DFT results

crystal & symmetry & case & method & remark & result & measured \\
\hline
Sn2GeSi7 & Cm, No. 8 & +2% equibiaxial strain in (010) & PBE & doubtful: the gap is so narrow that the bands may be inverted & conduction-band effective mass 0.27 mₑ & - \\
Si2As2O & Cmc21, No. 36 & - & PBE & - & atomic volume 21.0 A^3/atom & - \\
Au & Im-3m & - & r²SCAN+rVV10 & - & atomic volume 17.4 A^3/atom & Au (Fm-3m): volume = 16.88 Å³/atom (293 K, diffraction) \\
Hf2Zr2C3N & R3m, No. 160 & - & r²SCAN & doubtful: it includes the strain energy of another functional's geometry & formation enthalpy -1.39 eV/atom & - \\
ScZr3Al12 & P4mm & - & r²SCAN & - & formation enthalpy -0.51 eV/atom & - \\
hcp Pd & P63/mmc, No. 194 & - & PBE & - & bulk modulus 170 GPa & Pd (Fm-3m): bulk modulus = 195 GPa \\
CdInGaO4 & R3m & - & PBEsol & doubtful & directionally averaged hole effective mass (harmonic mean) 0.910 mₑ & - \\
Cd4Hg2STe5 & P3m1, No. 156 & - & MACE-MPA-0 (machine-learned potential) & - & isotropic shear modulus μ (Hill approximation) 12.22 GPa; Hill Young's modulus E_H 32.75 GPa; elastic stiffness c11 55.20 GPa; elastic stiffness c12 26.70 GPa; elastic stiffness c13 20.92 GPa; elastic stiffness c33 58.79 GPa & - \\
CuZnO2 & R-3m, No. 166 & - & SevenNet-l3i5 (machine-learned potential) & - & total energy with respect to the R3m structure 73.77 meV atom⁻¹ & - \\
AgGa & R-3m, No. 166 & - & PBEsol & - & atomic volume 16.6 A^3/atom & AgGa (Pm-3m): volume = 15.94 Å³/atom (diffraction) \\
MgTiO3 & P4mm, No. 99 & - & PBE+D3(BJ) & doubtful & conduction-band effective mass 1.02 mₑ & - \\
KBiHf2O6 & C2/m, No. 12 & - & MACE-MPA-0 (machine-learned potential) & - & formation enthalpy -2.73 eV/atom & - \\
Ru2PtAgAl & I4mm, No. 107 & - & PBEsol & - & electronic DOS in a window of about ±0.2 eV centered on the Fermi energy 1.129 states/eV per atom & - \\
SnWO5 & Pmm2, No. 25 & - & CHGNet 0.3.0 (machine-learned potential) & without LO-TO splitting & maximum zone-center phonon frequency (no LO-TO splitting) 800 cm⁻¹ & - \\
hexagonal GdCl3 & - & - & LDA & - & maximum local spin moment 6.934 μ_B & - \\
Sr2HfSnO6 & P4/mmm, No. 123 & - & RPBE & - & calculated band gap 3.64 eV & - \\
Ta3NbC4 & Pmmm, No. 47 & ε_[001] = +0.75%, uniaxial & PET-MAD-S 1.6 (machine-learned potential) & - & strain-induced change in total energy 0.493 meV atom⁻¹; uniaxial stress (tension positive) 1.970 GPa & - \\
H2CoO2 & P-3m1 & +1.6% biaxial strain in the (0001) plane, other dimensions held & optB88-vdW & - & magnetic moment per atom 0.60 μB/atom & - \\
Ti8N5 & P-4m2, No. 115 & +0.75% equibiaxial strain in (100) & PET-MAD-S 1.6 (machine-learned potential) & - & atomic volume 11.7 A^3/atom & - \\
BaFeF4 & Cmc21, No. 36 & - & PET-OMat-S (machine-learned potential) & - & atomic volume 16.2 A^3/atom & volume = 15.33 Å³/atom (diffraction) \\
CaFCl & P4/nmm, No. 129 & - & HSE06@PBE & - & calculated band gap 7.27 eV & - \\
Ti2NbTa2C5 & R3m, No. 160 & +1% equibiaxial strain in (10-10) & PBE & - & strain perpendicular to the (10-10) plane -0.534 % & - \\
HfSe2 & - & atomically thin sheet & r²SCAN & - & calculated band gap 0.82 eV & - \\
GeBi3SbSe7 & P3m1, No. 156 & - & r²SCAN+rVV10 & - & directionally averaged hole effective mass (harmonic mean) 0.201 mₑ & - \\